First-principles data

Q: What does DFT-PBEsol give for Mn substituting for Mo in ZnMoO4 in P2/c (1 in 4)?
A: The computed HOMO-LUMO gap is 0.000 eV.

Task: estimate the PBE0 result for a Ge-for-Al substitution (next to 3 P and 1 Sb) in ordered Ga<sub>0.5</sub>Al<sub>0.5</sub>P<sub>0.75</sub>Sb<sub>0.25</sub> in P3m1 (25% Ge-doped).
Answer: computed HOMO-LUMO gap 0.000 eV

Q: What does PBE0-1/3 give for triclinic WCuO<sub>4</sub> in P-1 (remark: not the ground state)?
A: The computed HOMO-LUMO gap is 4.856 eV and the largest on-site spin moment is 0.821 Bohr magnetons.
Measurements on WCuO4 (P-1) find an ordered moment of 0.67 μB (triclinic cuproscheelite, for Cu).

Q: What does r2SCAN+rVV10 give for ordered Sn<sub>0.25</sub>Ge<sub>0.75</sub> in C2/m?
A: The computed HOMO-LUMO gap is 0.000 eV.

Task: estimate the HSE12s result for a neutral I-site vacancy (next to 1 Ge and 2 Sr) in a sheet of SrGe<sub>2</sub>I<sub>6</sub> (supercell size: 27 atoms).
Answer: computed HOMO-LUMO gap 1.410 eV, net magnetic moment of the simulation cell (spin only) 1 Bohr magnetons and largest on-site spin moment 0.288 Bohr magnetons

Q: What does rVV10 give for a Sn-for-Sb substitution (next to 6 Se) in ScSbSe<sub>2</sub>Te in P1 (site fraction 1/6)?
A: The computed HOMO-LUMO gap is 0.000 eV.

Q: What does evGW@r2SCAN give for a P-for-O substitution (3-fold site) in tilasite (MgCaAsO<sub>4</sub>F) (12.5% P-doped)?
A: The computed HOMO-LUMO gap is 3.176 eV.

Q: What does DD-r2SCANH give for the neutral Pb self-interstitial in Cr<sub>2</sub>PbK<sub>2</sub>O<sub>8</sub> in R-3m (supercell size: 26 atoms)?
A: The computed HOMO-LUMO gap is 0.785 eV, the net magnetic moment of the simulation cell (spin only) is 2 Bohr magnetons and the largest on-site spin moment is 0.966 Bohr magnetons.

Task: estimate the DFT (LDA) result for a Ti-for-Ca substitution in Bi<sub>2</sub>Ca<sub>3</sub>Sb in P6<sub>3</sub>/mcm (8.33% Ti-doped).
Answer: computed HOMO-LUMO gap 0.000 eV

Task: estimate the r2SCAN+D3(BJ) result for a neutral Cd-site vacancy (site 2 of 3) in Cd<sub>5</sub>MgTe<sub>6</sub> in P-4m2 (supercell size: 24 atoms).
Answer: computed HOMO-LUMO gap 0.000 eV

Task: estimate the hybrid DFT (HSE06) result for a Sb-for-Ge substitution (site 1 of 5) in Sn<sub>5</sub>Ge<sub>5</sub>Si<sub>2</sub> in P3m1 (site fraction 1/15).
Answer: computed HOMO-LUMO gap 0.000 eV

Q: What does optB88-vdW give for a Sn-for-Sb substitution (site 3 of 3) in Ga<sub>6</sub>PAs<sub>2</sub>Sb<sub>3</sub> in P1 (site fraction 1/6)?
A: The computed HOMO-LUMO gap is 0.000 eV.

Task: estimate the hybrid DFT (HSE06) result for As substituting for Se in Ag2CdSiS3Se in Cm (1 in 4).
Answer: computed HOMO-LUMO gap 0.900 eV, net magnetic moment of the simulation cell (spin only) 1 Bohr magnetons and largest on-site spin moment 0.297 Bohr magnetons

Task: estimate the hybrid DFT (HSE06) result for graphite (C) in P63/mmc.
Answer: computed HOMO-LUMO gap 0.000 eV

Q: What does hybrid DFT (HSE06) give for a Tl-for-Si substitution in hexagonal WSi<sub>2</sub> (site fraction 1/18)?
A: The computed HOMO-LUMO gap is 0.000 eV.

Q: What does DFT-PBEsol give for a Ge-for-P substitution (site 4 of 4) in Ga<sub>6</sub>P<sub>4</sub>AsSb in P3m1 (site fraction 1/16)?
A: The computed HOMO-LUMO gap is 0.000 eV.

Task: estimate the DFT-PBEsol result for a neutral N interstitial defect in CaSrSi in P31m (supercell size: 27 atoms).
Answer: computed HOMO-LUMO gap 0.000 eV

Q: What does DFT (LDA) give for a neutral Sb-on-As antisite (site 3 of 3) in Ga7As5Sb2 in Imm2 (28-atom cell)?
A: The computed HOMO-LUMO gap is 0.000 eV.

Q: What does WC give for a Cl-for-Te substitution (8-fold site) in PbTl<sub>4</sub>Te<sub>3</sub> in I4/mcm (site fraction 1/12)?
A: The computed HOMO-LUMO gap is 0.000 eV.

Q: What does hybrid DFT (HSE06) give for a neutral P-site vacancy in MgNa<sub>3</sub>HP<sub>2</sub>O<sub>8</sub> in P-1 (supercell size: 45 atoms)?
A: The computed HOMO-LUMO gap is 3.419 eV, the net magnetic moment of the simulation cell (spin only) is 1 Bohr magnetons and the largest on-site spin moment is 0.846 Bohr magnetons.

Q: What does HISS give for a Nb-for-Cd substitution in CdCu<sub>2</sub>SiSe<sub>4</sub> in Pmn2<sub>1</sub> (site fraction 1/4)?
A: The computed HOMO-LUMO gap is 0.961 eV, the net magnetic moment of the simulation cell (spin only) is 1 Bohr magnetons and the largest on-site spin moment is 0.752 Bohr magnetons.

Task: estimate the HISS result for a Ba-for-Cs substitution in CoCs<sub>2</sub>S<sub>2</sub>F in P-3m1 (site fraction 1/8).
Answer: computed HOMO-LUMO gap 2.182 eV, net magnetic moment of the simulation cell (spin only) 3 Bohr magnetons and largest on-site spin moment 2.693 Bohr magnetons

Q: What does DFT (LDA) give for a Br-for-Te substitution (site 2 of 2) in ordered W<sub>0.5</sub>Mo<sub>0.5</sub>SeTe in P-3m1 (site fraction 1/16)?
A: The computed HOMO-LUMO gap is 0.000 eV.

Task: estimate the hybrid DFT (HSE06) result for Bi substituting for Se in Cu2HgGeS2Se2 in C2 (1 in 8).
Answer: computed HOMO-LUMO gap 0.000 eV